DFT results

At the hybrid DFT (HSE06) level, V3Mo [P4/mmm] (remark: without LO-TO splitting) shows a maximum zone-center phonon frequency (no LO-TO splitting) of 298 cm^-1.

At the DFT (r2SCAN) level, LiAlI4 [I-4] (-1.5% biaxial strain in the (100) plane) (remark: without LO-TO splitting) shows a maximum zone-center phonon frequency (no LO-TO splitting) of 338 cm^-1.

According to DFT (r2SCAN), monoclinic magnesium metavanadate [C2/m, #12] (remark: without LO-TO splitting) has a maximum zone-center phonon frequency (no LO-TO splitting) of 1015 cm^-1. Measurements on MgV2O6 (C2/m) find a highest zone-centre phonon of 925 cm⁻¹ (powder, Raman).

At the PET-MAD-S 1.6 (machine-learned potential) level, tetragonal Pd₄Ti [I4/m, #87] (remark: without LO-TO splitting) shows a maximum zone-center phonon frequency (no LO-TO splitting) of 197 cm^-1.

According to DFT-PBEsol, tetragonal GeIn₂Te [I4̄2d, #122] (-1.6% (001) biaxial strain) (remark: without LO-TO splitting) has a maximum zone-center phonon frequency (no LO-TO splitting) of 244 cm^-1.

At the hybrid DFT (HSE06) level, tetragonal Mg₂NiSc₂ [I4/mmm, #139] ((001) in-plane biaxial strain of +2%, no out-of-plane cell relaxation) (remark: without LO-TO splitting) shows a maximum zone-center phonon frequency (no LO-TO splitting) of 269 cm^-1.

At the DFT-PBEsol level, tetragonal AuPt₂Zn [I4̄m2, #119] (remark: doubtful: differences from other cells or methods may come from unequal k-meshes, smearings or other settings; without LO-TO splitting) shows a maximum zone-center phonon frequency (no LO-TO splitting) of 180 cm^-1.

At the DFT-PBEsol level, monoclinic BeBrCl₂Cs [Cc, #9] (+2.4% strain along [100], no Poisson relaxation) (remark: without LO-TO splitting) shows a maximum zone-center phonon frequency (no LO-TO splitting) of 593 cm^-1.